[DFT-r2SCAN] CaSrTi2O6 (P4/mmm): lattice constant a = 3.886 Å, lattice constant c = 7.769 Å, density = 4.520 g/cm³, mean distance to the nearest neighbour = 2.096 Å, shortest distance from O to its first shell of neighbours = 1.918 Å, longest distance from O to its first shell of neighbours = 1.967 Å
[rev-vdW-DF2] orthorhombic AlB3N4 (Imm2), under 4 GPa: theoretical smallest direct gap = 2.645 eV
[DFT-PBE] spinel iron chromium sulfide, (001) in-plane biaxial strain of -1.5% (remark: not the ground state): volume = 17.5 Å³ per atom [experiment: unstrained FeCr2S4 (Fd-3m): volume 17.85 Å³/atom (diffraction)]
[r2SCAN+rVV10] trigonal ordered HfS1.5Te0.5 (P3m1): density of states within about 0.2 eV of the Fermi level = 0.356 states/eV per atom
[optB88-vdW] HfZrSe4 (P-3m1) (remark: without LO-TO splitting): highest zone-center phonon frequency = 254 cm⁻¹
[DFT-PBE] hexagonal WMoCo3Ru3 (P-6m2), under 5 GPa: change in volume = -1.677 %
[PET-MAD-S 1.6 (machine-learned potential)] orthorhombic PtMoS4 (Imma): lowest optical phonon at the zone centre (negative if imaginary) = -202.9 cm⁻¹
[DFT-PBEsol] cubic CaMgGe (F-43m), (111) in-plane biaxial strain of -3%: theoretical band gap = 0.58 eV
[DFT-PBEsol] cubic ordered Ta0.5Nb0.5Co2 (F-43m), FM state (remark: doubtful): largest spin moment on one atom = 0.140 μB
[PET-OMat-S (machine-learned potential)] HfCrN2 (P4/mmm): lowest optical phonon at the zone centre (negative if imaginary) = 115.8 cm⁻¹
[LDA (VWN)] sudburyite (PdSb) (P63/mmc): density of states within about 0.2 eV of the Fermi level = 0.475 states/eV per atom, mean Fermi velocity = 7.593 10⁵ m/s
[r2SCAN+rVV10] Mg3GaAlO6 (R3m), +1% uniaxial strain along [0001]: theoretical band gap = 3.77 eV
[DFT (LDA)] orthorhombic boron phosphide (Fmm2): formation energy = 0.04 eV per atom [experiment: BP (phase not stated): formation enthalpy -27.6 kcal/mol (298 K, crystalline, fluorine bomb calorimetry)]
[PW91] GeSi3 (P3m1), +2.4% biaxial strain in the (0001) plane: energy relative to the unstrained cell = 14.89 meV/atom, mean in-plane stress, positive in tension = 4.489 GPa
[PBE0] Sr2HfZrO6 (P4/mbm): theoretical band gap = 6.20 eV
[DFT-PBEsol] rhombohedral LaSbSc2O6 (R32): formation energy = -2.95 eV per atom